DFT results

Compound	Symmetry	System	Functional	Remark	Highest phonon wavenumber at q = 0 (without LO–TO splitting) [cm⁻¹]	experiment
NiPd$_{3}$InSn	P3m1, trigonal	-	MACE-MPA-0 (machine-learned potential)	without LO-TO splitting	178	-
Hf3Zn5	Pmmm	-	SevenNet-l3i5 (machine-learned potential)	without LO-TO splitting	175	-
CoRu$_{2}$Pd	P4/mmm, tetragonal	-	DFT (PBEsol)	without LO-TO splitting	238	-
MgZr$_{3}$P	Pm$\bar{3}$m, cubic	-	MACE-MPA-0 (machine-learned potential)	without LO-TO splitting	465	-
InGeP	P3m1, trigonal	-	PET-OMAD-S (machine-learned potential)	without LO-TO splitting	264	-
Nb6MoPd	I4/mmm	-	MACE-MPA-0 (machine-learned potential)	without LO-TO splitting	224	-
Ni8GaGe2	Immm	-	DFT (PBEsol)	without LO-TO splitting	299	-
Rh$_{4}$PtSi$_{2}$	R$\bar{3}$m, rhombohedral	-	MACE-MPA-0 (machine-learned potential)	without LO-TO splitting	312	-
Cr$_{3}$Mo$_{3}$Sn$_{2}$	R$\bar{3}$, rhombohedral	-	DFT (PBEsol)	without LO-TO splitting	284	-
Sc$_{3}$Ir$_{2}$Cd$_{3}$	P$\bar{6}$2m, hexagonal	-	MACE-MPA-0 (machine-learned potential)	without LO-TO splitting	218	-
orthorhombic TiWMo2Si2Ge6	Imm2, #44	-	MACE-MPA-0 (machine-learned potential)	without LO-TO splitting	311	-
CuInCl4	C2/m	-	optB88-vdW	without LO-TO splitting	279	-
AuPd$_{4}$	Immm, orthorhombic	-	EAM (force field)	without LO-TO splitting	193	-
Pt3Cu4	R3m	-	PET-OMAD-S (machine-learned potential)	without LO-TO splitting	251	-
MnRhPdGa	F$\bar{4}$3m, cubic	-	DFT (PBEsol)	without LO-TO splitting	236	-
MoGa$_{2}$	P6$_{2}$22, hexagonal	-	PET-OMAD-S (machine-learned potential)	without LO-TO splitting	306	-
Fe$_{4}$Cd$_{3}$Ge	P4/mmm, tetragonal	-	DFT (PBEsol)	without LO-TO splitting	262	-
monoclinic HfVPd10	C2/m	-	PET-OMat-S (machine-learned potential)	without LO-TO splitting	220	-
silicon(IV) oxide	Ia$\bar{3}$d, cubic	(111)-plane biaxial strain: +1.5%, cell clamped out of plane	r2SCAN meta-GGA	without LO-TO splitting	1195	unstrained SiO2 (P42/mnm): highest zone-centre phonon = 966.2 cm⁻¹ (Raman)
Co$_{3}$Ni$_{2}$	P4/mmm, tetragonal	-	PET-OMat-S (machine-learned potential)	without LO-TO splitting	262	-
Li$_{2}$ZnTi$_{3}$O$_{8}$	P2$_{1}$3, cubic	+1.6% equibiaxial strain in (001)	DFT (PBEsol)	without LO-TO splitting	710	-
WRu$_{4}$	I4/m, tetragonal	-	SevenNet-l3i5 (machine-learned potential)	without LO-TO splitting	172	-
Ir$_{3}$PtAl$_{4}$	R$\bar{3}$m, rhombohedral	-	PET-OMat-S (machine-learned potential)	without LO-TO splitting	326	-
Ta$_{4}$WCr$_{3}$N$_{4}$	Amm2, orthorhombic	-	DFT (PBEsol)	without LO-TO splitting	640	-
Li$_{5}$HCl$_{4}$	I4/mmm, tetragonal	-	DFT (PBEsol)	without LO-TO splitting	918	-
InAlB$_{2}$N$_{4}$	P3m1, trigonal	-	DFT-LDA	without LO-TO splitting	1161	-
C15 CaIr2	Fd-3m	-	DFT (PBEsol)	without LO-TO splitting	237	-
HgZn$_{4}$S$_{2}$Se$_{3}$	R3m, rhombohedral	-	SevenNet-l3i5 (machine-learned potential)	without LO-TO splitting	306	-
PbTiTeO6	P-6c2	-	DFT (PBEsol)	without LO-TO splitting	672	-
FeIr2Ge	Fm-3m	-	SevenNet-0 (machine-learned potential)	without LO-TO splitting	196	-
Cu$_{3}$Ag	P6$_{3}$/mmc, hexagonal	-	MACE-MPA-0 (machine-learned potential)	without LO-TO splitting	208	-
HgGa$_{4}$P$_{4}$Te	R3m, rhombohedral	-	MACE-MPA-0 (machine-learned potential)	without LO-TO splitting	352	-